Simulation summary

PdSi2 (#58) by HISS -> calculated band-gap energy 0.00 eV
rubidium calcium chloride (1 0 0) surface (#140), 7.4 Å thin film by DFT (r2SCAN) -> EA 1.65 eV
Ba3Mg4Au4 (Immm), neutral B interstitial, 33-atom cell, from the pure elements by r2SCAN+SOC (remark: doubtful: it includes the strain energy of another functional's geometry) -> E_form 1.73 eV
TaTi3C2N2 (11-20) surface (#166), 6.1 Å thin film by hybrid DFT (HSE06) (remark: doubtful: it includes the strain energy of another functional's geometry) -> surface energy 3.38 J/m2
enargite-type copper thiophosphate by hybrid DFT (HSE06) -> calculated largest gap near E_F 2.330 eV, calculated energy separation between the highest filled and lowest empty states 2.330 eV
GaCuSiO4 (#24), neutral O monovacancy (V_{O}) (next to 1 Ga and 1 Si), 28-atom host supercell by RS-DDH -> calculated largest gap near E_F 3.252 eV, calculated energy separation between the highest filled and lowest empty states 3.252 eV
ordered In0.8Ga0.2Te0.6Se0.4 (0 1 0) surface (#160), 8.4 Å thin film by mBEEF -> density of states within about 0.2 eV of the Fermi energy 0.253 states/eV per atom
Cr4NbHf (#216), substitutional Mn impurity at the Cr site (Mn_{Cr}), substituted fraction x = 1/16 by DFT (PBEsol) -> substitution energy E_sub -0.24 eV
AuPdO2 (#194), neutral Au-on-Pd antisite defect (Au_{Pd}), relative to the pure elements, supercell of 32 atoms by DFT (r2SCAN) -> E_form 1.64 eV
ZnCd5S4Se2 (#156), neutral S monovacancy (V_{S}) (site 1 of 4), relative to the pure elements, supercell of 36 atoms by hybrid DFT (HSE06) (remark: doubtful: it includes the strain energy of another functional's geometry) -> E_form 3.11 eV
NiCoIr2 (1 0 0) surface (#119), 7.2 Å thin film by HSEsol (remark: doubtful) -> work function 5.02 eV
La2Sb (#129) by DFT-LDA -> calculated band-gap energy 0.00 eV [experiment: La2Sb (I4/mmm): band gap 0 eV (a metal, no gap)]